| crystal | space group | system | method | result | experiment |
|---|---|---|---|---|---|
| Tl4Ga4SSe7 | Pm | - | PET-OMat-S+D3(BJ) (machine-learned potential) | volume per atom 27.0 Å^3/atom | - |
| Al2AsSb | P-4m2 | - | PET-MAD-S 1.6 (machine-learned potential) | lowest zone-center optical phonon frequency (negative if imaginary) 77.46 cm^-1 | - |
| ScAlIn2O6 | R3 | - | r²SCAN | me* 0.34 m_e | - |
| Li12Bi4SO11 | Amm2 | lattice fixed to that of Li12Au4SO11 | GGA-PBEsol | density of states within about 0.4 eV of the Fermi energy 0.241 states/eV per atom | - |
| Cu6Sn5 | C2/c | -3% biaxial strain in the (001) plane | r²SCAN | longest Cu–neighbour distance in the first coordination sphere 2.885 Å; out-of-plane strain normal to (001) 3.202 % | - |
| AlN | Fm-3m | - | GW (G0W0@PBE) | calculated direct gap Eg,dir 7.160 eV | AlN (F-43m): smallest direct gap 5.93 eV (film, spectroscopic ellipsometry) |
| Mg3ZnO4 | Pm-3m | +0.75% shear strain between [001] and [110] | GW (G0W0@PBEsol) | calculated direct gap Eg,dir 5.509 eV | - |
| MgNb2O6 | P4_2/mnm | (001) biaxial strain, ε = -1% | GGA-PBEsol | volume per atom 11.2 Å^3/atom | unstrained MgNb2O6 (Pbcn): volume 11.31 Å³/atom (diffraction) |